Simulation summary

| formula | symmetry | method | remark | highest optical phonon frequency at Γ [cm-1] | observed |
|---|---|---|---|---|---|
| NaSmSe$_2$ | R-3m | r²SCAN+rVV10 | without LO-TO splitting | 190 | - |
| KAu(NO$_3$)$_4$ | P2$_1$/c | DFT-r2SCAN | without LO-TO splitting | 1613 | - |
| Ba$_3$MgPt$_2$O$_9$ | P-3m1 | DFT-r2SCAN | without LO-TO splitting | 712 | - |
| Ca$_3$La$_4$O$_9$ | R3 | DFT-r2SCAN | has imaginary modes; without LO-TO splitting | 602 | - |
| Cd$_2$ZnO$_3$ | Imm2 | DFT-r2SCAN | without LO-TO splitting | 516 | - |
| TlSe-type KInS$_2$ | - | DFT-r2SCAN | without LO-TO splitting | 341 | - |
| Cu$_2$O(PO$_4$) | Pnnm | DFT-r2SCAN | has imaginary modes; without LO-TO splitting | 1076 | - |
| CuZn$_2$F$_6$ | P4$_2$/mnm | DFT-r2SCAN | without LO-TO splitting | 532 | - |
| SrLa4Al4TiO15 | Cmmm | DFT-r2SCAN | without LO-TO splitting | 789 | - |
| orthorhombic BiF$_3$ | - | DFT-r2SCAN | without LO-TO splitting | 460 | - |
| HoAgTe$_2$ | P-42$_1$m | r²SCAN+rVV10 | without LO-TO splitting | 154 | - |
| AgAlO$_2$ | R3m | DFT-r2SCAN | has imaginary modes; without LO-TO splitting | 680 | AgAlO2 (3-layer polytype, R-3m): highest zone-centre phonon 711 cm⁻¹ (powder, Raman) |
| BaSnSi2O6 | Cmcm, no. 63 | DFT-r2SCAN | without LO-TO splitting | 1150 | - |
| In$_2$Te$_2$S | Imm2 | r²SCAN+rVV10 | without LO-TO splitting | 333 | - |
| monoclinic CaC$_2$-III | - | DFT-r2SCAN | without LO-TO splitting | 1931 | CaC2 (I4/mmm): highest zone-centre phonon 1860 cm⁻¹ (powder) |
| AgNO$_3$ | R3c | DFT-r2SCAN | without LO-TO splitting | 1342 | - |
| Mg$_{14}$MnCrO$_{16}$ | Pmmm | r²SCAN+U | without LO-TO splitting | 634 | - |
| CoTaTe$_2$ | P3m1 | r²SCAN+rVV10 | without LO-TO splitting | 298 | - |
| AuGa | Pnma | DFT-r2SCAN | without LO-TO splitting | 198 | - |
| Ba$_3$CoRu$_2$O$_9$ | P-3m1 | r²SCAN+U | without LO-TO splitting | 707 | - |
| AgBiCu2F8 | I422 | DFT-r2SCAN | without LO-TO splitting | 500 | - |
| Sr2RuO5 | Pnma | DFT-r2SCAN | has imaginary modes; without LO-TO splitting | 748 | - |
| Y6ZnGe2S14 | P3 | DFT-r2SCAN | without LO-TO splitting | 422 | - |
| cubic Na3SbSe4 | I-43m | r²SCAN+rVV10 | without LO-TO splitting | 255 | - |